Computed values

We ran HSE06 hybrid DFT on La$_{3}$CuZrS$_{7}$ (P6$_{3}$) (+2.4% isotropic strain within the (10-10) plane) and found that its cell length c is 6.830 angstrom, its calculated density is 4.520 g/cc, its mean NN distance is 2.473 angstrom, its d$_{min}$(Zr–first shell) is 2.394 angstrom, its largest Zr–ligand distance in the first coordination shell is 2.487 angstrom and its strain perpendicular to the (10-10) plane is -3.038 %. We ran r2SCAN meta-GGA on RuIr$_{8}$ (I4/mmm) (-3% strain applied along the [100] axis) and found that its cell length c is 3.886 angstrom, its calculated density is 21.64 g/cc, its mean NN distance is 2.627 angstrom, its d$_{min}$(Ru–first shell) is 2.628 angstrom, its largest Ru–ligand distance in the first coordination shell is 2.710 angstrom and its strain averaged over the two transverse directions is 0.696 %. When IrGe$_{4}$ (P3$_{1}$21) (+2% strain applied along the [11-20] axis) is calculated with r2SCAN meta-GGA, the cell length c is 7.772 angstrom, the calculated density is 9.076 g/cc, the mean NN distance is 2.552 angstrom, the d$_{min}$(Ge–first shell) is 2.529 angstrom, the largest Ge–ligand distance in the first coordination shell is 3.146 angstrom and the strain averaged over the two transverse directions is -0.553 %. Experimentally, unstrained IrGe4 (hexagonal, P3121) has a = 6.211, c = 7.77 Å. We ran r2SCAN meta-GGA on Li$_{2}$CaAg$_{2}$P$_{2}$ (R-3m) (-0.8% isotropic strain within the (10-10) plane) and found that its cell length c is 22.55 angstrom, its calculated density is 4.560 g/cc, its mean NN distance is 2.594 angstrom, its d$_{min}$(Li–first shell) is 2.526 angstrom, its largest Li–ligand distance in the first coordination shell is 3.344 angstrom and its strain perpendicular to the (10-10) plane is 0.528 %. When SrAlGeH (P3m1) (-1% biaxial strain in the (10-10) plane) is calculated with r2SCAN meta-GGA, the cell length c is 4.940 angstrom, the calculated density is 4.088 g/cc, the mean NN distance is 2.108 angstrom, the d$_{min}$(H–first shell) is 1.725 angstrom, the largest H–ligand distance in the first coordination shell is 1.725 angstrom and the strain perpendicular to the (10-10) plane is 0.462 %. Experiment gives unstrained SrAlGeH (P3m1) c = 4.969 Å (295 K, powder X-ray diffraction). When Mg3Nb6O11 (P-3m1) (+0.75% biaxial strain in the (10-10) plane) is calculated with HSE06 hybrid DFT, the cell length c is 7.496 angstrom, the calculated density is 5.675 g/cc, the mean NN distance is 2.043 angstrom, the d$_{min}$(Mg–first shell) is 1.986 angstrom, the largest Mg–ligand distance in the first coordination shell is 2.093 angstrom and the strain perpendicular to the (10-10) plane is -0.550 %. In experiments on unstrained Mg3Nb6O11 (P-3m1), a = 6.042, c = 7.468 Å (diffraction). When Hf$_{3}$Ni$_{3}$Ge$_{2}$Si (P-62m) (+3.6% isotropic strain within the (10-10) plane) is calculated with r2SCAN meta-GGA, the cell length c is 3.912 angstrom, the calculated density is 10.60 g/cc, the mean NN distance is 2.515 angstrom, the d$_{min}$(Ni–first shell) is 2.408 angstrom, the largest Ni–ligand distance in the first coordination shell is 3.117 angstrom and the strain perpendicular to the (10-10) plane is -3.382 %. We ran DFT (PBEsol) on anticotunnite lithium sulphide (remark: doubtful) and found that its cell length c is 7.179 angstrom.